DFT results

crystal & symmetry & system & lab value & method & remark & result \\
\hline
rhombohedral Ba2PI & R3m, No. 160 & - & - & PBEsol & - & electron effective mass 0.57 electron masses \\
hexagonal CuPtTi & P-6m2, No. 187 & - & - & PET-OMAD-S (machine-learned potential) & - & lowest optical phonon at the zone centre (negative if imaginary) 59.06 cm⁻¹ \\
tetragonal Pb3BaO4 & I4mm, No. 107 & -0.75% uniaxial strain along [100] & - & PBEsol & - & volume 20.5 Å³ per atom \\
tetragonal Li2KPS4 & I-42m, No. 121 & - & - & r2SCAN & without LO-TO splitting & highest zone-center phonon 540 cm⁻¹ \\
rhombohedral Y2GaInN4 & R3m, No. 160 & +2.4% uniaxial strain along [11-20] & - & PBEsol & - & energy relative to the unstrained cell 3.182 meV/atom; uniaxial stress, positive in tension 2.633 GPa \\
tetragonal Nb3TaSe2 & P4mm, No. 99 & -1.5% biaxial strain in the (001) plane & - & rVV10 & - & calculated band gap 0.00 eV \\
trigonal CdSnTe2 & P3m1, No. 156 & +3% biaxial strain in the (0001) plane, other dimensions held & - & HSE06 & - & calculated smallest direct gap 0.515 eV \\
rhombohedral YAgSSe & R3m, No. 160 & - & - & TPSS & - & formation energy -1.28 eV per atom \\
monoclinic barium acetylide & C2/m, No. 12 & - & - & PBEsol & - & calculated band gap 2.01 eV \\
orthorhombic AlMo2 & Cmcm, No. 63 & - & - & r2SCAN & - & formation energy -0.14 eV per atom \\
zincblende aluminium arsenide & F-43m, No. 216 & - & volume = 22.67 Å³/atom (diffraction) & LDA & - & volume 22.4 Å³ per atom \\
PtIn4 & Pm-3m & - & - & HSEsol & - & density of states within about 0.2 eV of the Fermi level 0.429 states/eV per atom \\
LiNbO3-type zinc tin trioxide & R3c, No. 161 & +1.5% uniaxial strain along [0001] & - & r2SCAN & without LO-TO splitting & highest zone-center phonon 694 cm⁻¹ \\
tetragonal PbLiAs & P4/nmm, No. 129 & - & - & PET-OMAD-S+D3(BJ) (machine-learned potential) & - & shear modulus (Hill average) 23.22 GPa; Young's modulus (Hill average) 60.23 GPa; elastic constant C11 81.82 GPa; elastic constant C12 35.25 GPa; elastic constant C13 32.73 GPa; elastic constant C33 80.10 GPa \\
trigonal Sn3TiSSe7 & P3m1, No. 156 & - & - & LDA & - & formation energy -0.54 eV per atom \\
rhombohedral SnCrS2 & R-3m, No. 166 & - & - & PBEsol & not the ground state & volume 20.2 Å³ per atom \\
cubic In2Ni6N & Fm-3m, No. 225 & - & - & HISS & - & volume 11.7 Å³ per atom \\
rhombohedral SnCs2TeO6 & R3, No. 146 & - & - & PBEsol & - & shear modulus (Hill average) 19.40 GPa; Young's modulus (Hill average) 48.18 GPa; elastic constant C11 132.6 GPa; elastic constant C12 65.08 GPa; elastic constant C13 18.66 GPa \\
trigonal TiW3C2Si2 & P3m1, No. 156 & - & - & PBEsol+DMFT & - & calculated band gap 0.00 eV \\
orthorhombic InPt2Sr2 & Immm, No. 71 & - & - & OFR2 & doubtful: it includes the strain energy of another functional's geometry & formation energy -0.81 eV per atom \\
hexagonal manganese monogermanide & P6/mmm, No. 191 & on the lattice of MnSn & - & PET-OMat-S (machine-learned potential) & - & lowest optical phonon at the zone centre (negative if imaginary) 102.0 cm⁻¹ \\
BaCa2O3 & Immm & - & - & r²SCAN+rVV10 & doubtful & electron effective mass 0.57 electron masses \\
Al4NP2As & Pm & - & - & mTASK & doubtful & hole mass (harmonic mean over directions) 0.438 m_e \\
tetragonal MgSc2CSn & P4/mmm, No. 123 & - & - & PBEsol & - & elastic constant C33 183.7 GPa; elastic constant C44 79.88 GPa; Drude plasma energy (mean over directions) 1.963 eV; Drude plasma energy (in the basal plane) 1.806 eV; Drude plasma energy (along c) 2.244 eV; resistivity times mean free path, ρλ (mean over directions) 65.04 10⁻¹⁶ Ω m² \\
trigonal OsCaBaO6 & P3, No. 143 & - & - & optB86b-vdW & - & volume 13.1 Å³ per atom \\
tetragonal FeZnSb & P4/nmm, No. 129 & on the lattice of CuFeSb & - & PBEsol+DMFT & - & largest lasting moment of a d shell in the paramagnet 1.557 μB; largest instantaneous moment of a d shell 2.163 μB; mass enhancement of the quasiparticles 3.137 \\
Sr2PtO4 & Cmmm & - & - & r²SCAN+D3(BJ) & - & formation energy -2.08 eV per atom \\
orthorhombic R-12 & Fdd2, No. 43 & at 1.5 GPa & - & r²SCAN+D3(BJ)-ATM & - & calculated band gap 5.96 eV \\
monoclinic NiCoZr2 & P21/m, No. 11 & - & - & PBEsol & - & calculated band gap 0.00 eV \\
trigonal PdLiKCl6 & P312, No. 149 & -1.6% biaxial strain in the (11-20) plane & - & mBEEF & - & energy relative to the unstrained cell 1.694 meV/atom; mean in-plane stress, positive in tension -0.486 GPa \\
monoclinic BF2 & P21/c, No. 14 & at 2 GPa & - & PET-OMAD-S+D3(BJ) (machine-learned potential) & doubtful: it relaxed to a cell whose proportions differ from the given one's by over 8% & lowest optical phonon at the zone centre (negative if imaginary) 60.38 cm⁻¹ \\
MgZrZn & P4/nmm & +2.4% biaxial strain in the (001) plane & - & optB88-vdW & - & calculated band gap 0.00 eV \\